Computed values

crystal, symmetry, case, theory, remark, result, experiment
Ni2NbO5, Pbcn, -, r2SCAN+U, -, magnetic moment 0.00 μB per atom, -
rhombohedral InNi₃Co₂, R3m, -, r²SCAN, -, largest atomic moment 1.99 μB; magnetisation 0.81 T; size of the spin polarisation at Fermi level 58 %; lead of parallel spins over the best other order 27 meV per magnetic atom, -
trigonal Sn₃Rh₄Co₂Ti₂Li, P3̄m1, -, r²SCAN, -, bulk modulus 170 GPa, -
trigonal Fr₃TeO₃At, P3, (0001) face, r²SCAN, -, surface energy 0.15 J/m², -
rhombohedral CoNi₃O₄, R3̄m, (101) face, r²SCAN, -, surface energy 1.07 J/m², -
monoclinic FeMnF₅, P2₁/c, (021) face, r2SCAN+U, -, surface energy 0.60 J/m², -
FeGe, I-4m2, -, r²SCAN, -, largest atomic moment 2.83 μB; magnetisation 0.00 T; size of the spin polarisation at Fermi level 0.00 %; lead of parallel spins over the best other order -52 meV per magnetic atom, "FeGe (P6/mmm): ordered moment 1.6 μB (single crystal, for Fe, 4.2 K, single-crystal neutron diffraction); FeGe (cubic B20, P213): saturation moment per atom 0.5 μB"
triclinic ZnYbTlCl₇, P1̄, -, r²SCAN, -, density 3.89 g/cm³; energy above competing phases 11 meV/atom; cohesive energy 3.11 eV/atom, -
β-V₃S, -, -, r²SCAN, -, bulk modulus 215 GPa, -
hexagonal AuSrP, P6₃/mmc, (101̄1) face, r²SCAN, -, work function 2.44 eV, -
orthorhombic V₂AlO₄, P2₁2₁2₁, -, r2SCAN+U, -, magnetic moment 0.00 μB per atom, -
antifluorite Be₂C, -, -, "diffusion Monte Carlo on cohesion (with LDA's fixed nodes, against r2SCAN+rVV10)", -, correction by diffusion Monte Carlo to the cohesive energy -0.39 eV per atom, -
Ga2AlSbTe6, P1, -, r2SCAN+rVV10, -, energy above competing phases 30 meV/atom, -
tetragonal Fe₄MnB₂P, I4/mcm, -, r²SCAN, -, volume 9.8 Å³ per atom, -
tetragonal BeCo₂Fe₃, P4/mmm, (103) face, r²SCAN, -, work function 4.88 eV, -
orthorhombic TiTlF₅, Pnma, -, G0W0 from r2SCAN, -, "computed excess of the least direct gap over the band gap by G0W0, before the exciton 0.26 eV", -
tetragonal In₂BiYO₆, I4/mmm, -, r2SCAN+rVV10, -, volume 12.8 Å³ per atom, -
tetragonal Mo₅Zr₃N₃, P4/mmm, -, r²SCAN, -, volume 13.8 Å³ per atom, -
orthorhombic SnLi₄Te₄, Cmcm, -, HSEsol, -, magnetic moment 0.00 μB per atom, -
Sr3(BO3)2, R-3c, -, derived from diffusion Monte Carlo on cohesion (with LDA's fixed nodes) and from the RPA on formation and cohesion (on r2SCAN's orbitals), -, shortfall of the RPA's cohesive energy 0.27 eV per atom, -
monoclinic BiLi₅O, P2₁/c, -, r²SCAN, -, volume 17.4 Å³ per atom, -
rhombohedral Al₈Cd₇CaAs₈S₈, R3m, -, r2SCAN+rVV10, -, magnetic moment 0.00 μB per atom, -
cubic AuScSi, F4̄3m, (311) face, r²SCAN, may be polar, surface energy 1.57 J/m², -
tetragonal Mn₃ZnO₄, I4̄2m, -, r2SCAN+U, -, "gain of the lowest order found, collinear or not, over the try's own 13.0 meV per magnetic atom; gain of a non-collinear order with the crystal held 15.4 meV per magnetic atom; angle between the nearest spins that lie on no one line 119 °; gain of a non-collinear order over the lowest collinear one 13.0 meV per magnetic atom; gain of a non-coplanar order over the lowest flat or collinear one 0.0 meV per magnetic atom; lead of the lowest order, collinear or not, over parallel spins 142 meV per magnetic atom", -